r²SCAN gives AlB2-type CrB2 (space group P6/mmm, hexagonal) ([1-100]–[11-20] shear strain: +2.25%) a lowest zone-centre optic mode frequency (negative when imaginary) of 421.9 1/cm.
HSE06 gives ZrPtIn (space group F-43m, cubic) a calculated VBM–CBM gap of 0.00 eV.
rMS-RPBEl predicts that Y2NiZn (space group P4/mmm) (on the lattice of Y2AuZn) has a calculated VBM–CBM gap of 0.00 eV.
HSE06 predicts that Ti4GaPb (space group P-6m2, hexagonal) (remark: doubtful: the k-mesh, or the interpolation on it, may be too coarse) has a density of states within about 0.2 eV of the Fermi energy of 0.596 states/eV per atom.
LDA predicts that ordered Ta1.5Nb0.5Ni (space group Fmm2, orthorhombic) has a density of states within about 0.2 eV of the Fermi energy of 1.055 states/eV per atom.
HSE06 gives In3AlN4 (space group Cm) (on the lattice of Ga3AlN4) an average nearest-neighbor distance of 1.717 angstrom and an average of the 3 shortest interatomic distances from the In site of 2.072 angstrom.
PET-OMat-S+D3(BJ) (machine-learned potential) predicts that AsCl2Br (space group P1, triclinic) (at 6 GPa) has a cell volume per atom of 22.8 A^3/atom.
r²SCAN predicts that CsNaMg2As2 (space group P4mm, tetragonal) has a largest normal-mode wavenumber at the simulation cell's Brillouin-zone center of 353.6 1/cm.
HISS gives Ti4S3Se3Te2 (space group P3m1, trigonal) a density of states within about 0.4 eV of the Fermi energy of 0.290 states/eV per atom.
rev-vdW-DF2 gives GaAl3P2Sb2 (space group P-4m2, tetragonal) (+2% [001] uniaxial strain) a strain energy of 2.037 meV/atom and a stress along the uniaxial loading direction (positive for tension) of 1.315 GPa.
r2SCAN+rVV10 gives AlCo6P4 (space group P-6m2, hexagonal) a cell volume per atom of 10.9 A^3/atom.
PBEsol gives BaAl4GeSi2 (space group P4/mmm, tetragonal) a mass density of 3.691 g/cm³, an average nearest-neighbor distance of 2.656 angstrom, a lattice constant a of 4.069 angstrom, a unit-cell edge length c of 10.16 angstrom and an average of the 4 shortest interatomic distances from the Al site of 2.605 angstrom.
HSE06 gives BaSrPd2As2 (space group P-3m1, trigonal) a K_0 of 67 GPa.
r2SCAN+D3(BJ) predicts that ordered Ge0.5Sn0.5O2 (space group Cc, monoclinic) has a calculated VBM–CBM gap of 3.21 eV.
PBEsol predicts that Mg2Ge4Te3Se3 (space group Cm, monoclinic) has a cell volume per atom of 23.9 A^3/atom.
MACE-MPA-0 (machine-learned potential) gives Ti2GeO (space group R3m, rhombohedral) (remark: doubtful: it relaxed to a cell whose proportions differ from the given one's by over 8%) a lowest zone-centre optic mode frequency (negative when imaginary) of 116.7 1/cm.
HSE06 gives KCuO (space group I4/mmm, tetragonal) ((001) biaxial strain, ε = +3%) a lattice constant a of 9.641 angstrom, a unit-cell edge length c of 5.403 angstrom, a mass density of 3.139 g/cm³, an average nearest-neighbor distance of 2.137 angstrom, a minimum distance from Cu to its nearest neighbors of 1.837 angstrom and a longest Cu–X distance (X = first-shell neighbor) of 1.837 angstrom. In the lab, unstrained KCuO (I4/mmm) shows a = 9.35, c = 5.44 Å (diffraction). In the lab, unstrained KCuO (KAgO type, I-4m2) shows a density of 3.32 g/cm³ (X-ray density).
r²SCAN gives Cu3AgIn (space group Cm, monoclinic) (at 10 GPa) a lattice constant a of 7.777 angstrom, a b of 4.039 angstrom, a unit-cell edge length c of 5.402 angstrom, a mass density of 10.11 g/cm³, an average nearest-neighbor distance of 2.525 angstrom and a minimum distance from Cu to its nearest neighbors of 2.469 angstrom.
LDA gives CrB-type YGe ((001) biaxial strain, ε = -1.6%) a cell volume per atom of 20.9 A^3/atom.
vdW-DF2 predicts that HfZrMoIr (space group P4mm, tetragonal) has a density of states within about 0.2 eV of the Fermi energy of 0.888 states/eV per atom and an average Fermi velocity of 3.114 10⁵ m/s.
PET-MAD-S 1.6+D3(BJ) (machine-learned potential) gives Li2AgBiF6 (space group R3) a C44 of 22.67 GPa, a ν (Hill average) of 0.282, a longitudinal sound speed in the polycrystalline material of 3.543 km/s, a v_t (polycrystal) of 1.951 km/s and a Debye temperature (elastic) of 287.2 K.
BEEF-vdW predicts that K2TeBr4 (space group I4/mmm, tetragonal) (remark: without LO-TO splitting) has a highest-frequency Γ mode without LO–TO splitting of 149 1/cm.
HISS+SOC gives chalcopyrite AgInTe2 a calculated minimum direct band gap of 1.008 eV. Experiment gives it a smallest direct gap of 1.12 eV (300 K, absorption).
r2SCAN+rVV10 predicts that CaScCuTe3 (space group P2_1/m, monoclinic) has a formation energy per atom of -1.25 eV per atom.